Computed values

According to PBEsol, Ga2At3 (space group I41/amd) (-0.75% biaxial strain in the (110) plane) (remark: doubtful) has an electronic density of states near the Fermi level (within about 0.2 eV) of 0.142 states/eV per atom. According to PBEsol, CdYZn4 (space group P6/mmm) (on the lattice of MgYZn4) has an electronic density of states near the Fermi level (within about 0.2 eV) of 0.460 states/eV per atom, a Drude plasma energy ħω_p averaged over directions of 5.710 eV, a basal-plane Drude plasma energy ħω_p of 5.449 eV, a bare c-axis plasma frequency ω_p,c of 6.197 eV, a directionally averaged resistivity–mean free path product of 10.74 10⁻¹⁶ Ω m² and a ρλ figure of merit for basal-plane transport of 11.86 10⁻¹⁶ Ω m². At the r2SCAN+rVV10 level, cubic Re6AlGe (space group Pm-3, #200) shows an electronic density of states near the Fermi level (within about 0.2 eV) of 0.756 states/eV per atom. At the PBEsol level, hexagonal Sc2Sn (space group P63/mmc, #194) shows an electronic density of states near the Fermi level (within about 0.2 eV) of 1.514 states/eV per atom, a polycrystalline shear modulus in the Voigt-Reuss-Hill approximation of 39.79 GPa, a Young's modulus (Voigt–Reuss–Hill average) of 102.0 GPa, an elastic modulus C11 of 137.2 GPa, an elastic modulus C12 of 80.29 GPa and an elastic modulus C13 of 29.24 GPa. At the HSE06 level, monoclinic Zr2Co2NiPd (space group C2/m, #12) shows an electronic density of states near the Fermi level (within about 0.2 eV) of 0.735 states/eV per atom. At the PBEsol level, trigonal nickel monoxide (NiO) (space group P3m1, #156) shows an electronic density of states near the Fermi level (within about 0.2 eV) of 0.955 states/eV per atom, a spin polarisation near the Fermi level of -40.21 % and a largest single-site spin moment (m_max) of 1.360 μ_B. As measured, NiO (rocksalt (cubic), antiferromagnetic, Fm-3m) has an ordered moment of 1.77 μB (for Ni). According to OFR2, tetragonal TiCoAl5 (space group P4/mmm, #123) has an electronic density of states near the Fermi level (within about 0.2 eV) of 0.376 states/eV per atom. At the HSE06 level, Ti3Au2NiInAl2 (space group Amm2) (on the lattice of Ti3Ir2NiInAl2) shows an electronic density of states near the Fermi level (within about 0.2 eV) of 0.397 states/eV per atom. At the r2SCAN+rVV10 level, monoclinic Ta5Cu (space group C2/m, #12) shows an electronic density of states near the Fermi level (within about 0.2 eV) of 0.783 states/eV per atom. According to optB86b-vdW, tetragonal Ti2Ir2NiCuAl2 (space group P-4m2, #115) has an electronic density of states near the Fermi level (within about 0.2 eV) of 0.785 states/eV per atom. At the PBEsol level, tetragonal Ti2PdSi2 (space group P4/mbm, #127) shows an electronic density of states near the Fermi level (within about 0.2 eV) of 0.523 states/eV per atom, a polycrystalline shear modulus in the Voigt-Reuss-Hill approximation of 103.6 GPa, a Young's modulus (Voigt–Reuss–Hill average) of 258.2 GPa, an elastic modulus C11 of 305.9 GPa, an elastic modulus C12 of 111.3 GPa and an elastic modulus C13 of 118.3 GPa. According to optB88-vdW+SOC, Nb3Mn2Fe (space group P4/mmm) has an electronic density of states near the Fermi level (within about 0.2 eV) of 0.664 states/eV per atom, a largest single-site spin moment (m_max) of 0.903 μ_B and a maximum absolute local orbital moment of 0.021 μ_B. At the optB88-vdW level, trigonal CrHfWN3 (space group P3m1, #156) shows an electronic density of states near the Fermi level (within about 0.2 eV) of 0.482 states/eV per atom. At the rSCAN level, B2 ruthenium aluminide (space group Pm-3m, #221) (+1% equibiaxial strain in (110), other strain components zero) shows an electronic density of states near the Fermi level (within about 0.2 eV) of 0.787 states/eV per atom and an average band velocity magnitude at E_F of 5.629 10⁵ m/s. According to r2SCAN, YCo2Ge2 (space group I4/mmm) has an electronic density of states near the Fermi level (within about 0.2 eV) of 0.515 states/eV per atom. At the HSE06 level, MoWB (space group Cmcm) (on the lattice of NbWB) shows an electronic density of states near the Fermi level (within about 0.2 eV) of 0.324 states/eV per atom. At the WC level, tetragonal AuFe2Zn (space group P4/mmm, #123) shows an electronic density of states near the Fermi level (within about 0.2 eV) of 0.746 states/eV per atom, an average band velocity magnitude at E_F of 2.892 10⁵ m/s, a spin polarisation near the Fermi level of -67.20 % and a largest single-site spin moment (m_max) of 2.630 μ_B. According to PBEsol, hexagonal YAuGa (space group P63mc, #186) (using the YAuSi cell parameters) has an electronic density of states near the Fermi level (within about 0.2 eV) of 0.713 states/eV per atom. At the r2SCAN level, tetragonal TiZrIn (space group I4mm, #107) (using the ScZrIn cell parameters) shows an electronic density of states near the Fermi level (within about 0.2 eV) of 0.716 states/eV per atom, an average band velocity magnitude at E_F of 3.410 10⁵ m/s, a Drude plasma energy ħω_p averaged over directions of 3.243 eV, a basal-plane Drude plasma energy ħω_p of 3.579 eV, a bare c-axis plasma frequency ω_p,c of 2.435 eV and a directionally averaged resistivity–mean free path product of 17.41 10⁻¹⁶ Ω m². At the vdW-DF-cx level, tetragonal TiPd2Cd (space group P4/mmm, #123) (using the TiPd2In cell parameters) shows an electronic density of states near the Fermi level (within about 0.2 eV) of 0.925 states/eV per atom and an average band velocity magnitude at E_F of 2.900 10⁵ m/s. At the r2SCAN-L level, FeSi-type PtAl (+2.4% uniaxial strain parallel to [111]) shows an electronic density of states near the Fermi level (within about 0.2 eV) of 0.223 states/eV per atom, a strain energy of 4.863 meV atom⁻¹ and a tension-positive uniaxial stress of 4.429 GPa. According to LDA, trigonal Ta3V2CN4 (space group P3m1, #156) has an electronic density of states near the Fermi level (within about 0.2 eV) of 0.350 states/eV per atom. At the HSE06 level, NbWAl (space group Imma) shows an electronic density of states near the Fermi level (within about 0.2 eV) of 0.493 states/eV per atom. At the r2SCAN level, cubic AuPdSn (space group F-43m, #216) (using the AuInSn cell parameters) shows an electronic density of states near the Fermi level (within about 0.2 eV) of 0.538 states/eV per atom and an average band velocity magnitude at E_F of 7.956 10⁵ m/s. At the LDA level, orthorhombic In2B3P5 (space group Imm2, #44) (using the Ga2B3P5 cell parameters) shows an electronic density of states near the Fermi level (within about 0.2 eV) of 0.059 states/eV per atom. According to vdW-DF-cx, tetragonal Ta2HfVN4 (space group P4mm, #99) has an electronic density of states near the Fermi level (within about 0.2 eV) of 0.507 states/eV per atom. At the PBEsol level, orthorhombic PdSe2F (space group C2221, #20) (+2% uniaxial strain parallel to [100]) shows an electronic density of states near the Fermi level (within about 0.2 eV) of 0.550 states/eV per atom, a strain energy of 0.822 meV atom⁻¹ and a tension-positive uniaxial stress of 0.734 GPa. At the HSE06 level, cubic TaVMoIr (space group F-43m, #216) shows an electronic density of states near the Fermi level (within about 0.2 eV) of 0.644 states/eV per atom and an average band velocity magnitude at E_F of 3.589 10⁵ m/s. According to vdW-DF-cx, LaRuSn3 (space group I4mm) has an electronic density of states near the Fermi level (within about 0.2 eV) of 0.410 states/eV per atom. According to HSE06, NbPd2Al (space group P4/mmm) (at 8 GPa) has an electronic density of states near the Fermi level (within about 0.2 eV) of 0.467 states/eV per atom and an average band velocity magnitude at E_F of 5.733 10⁵ m/s. At the PBEsol level, orthorhombic cobalt monosilicide (CoSi) (space group Pnma, #62) (-2.4% biaxial strain parallel to (001)) shows an electronic density of states near the Fermi level (within about 0.2 eV) of 0.490 states/eV per atom, a strain energy of 14.51 meV atom⁻¹ and an average in-plane stress (tensile positive) of -9.018 GPa. According to MS2, cubic ScPdSn (space group F-43m, #216) has an electronic density of states near the Fermi level (within about 0.2 eV) of 0.869 states/eV per atom and an average band velocity magnitude at E_F of 3.699 10⁵ m/s.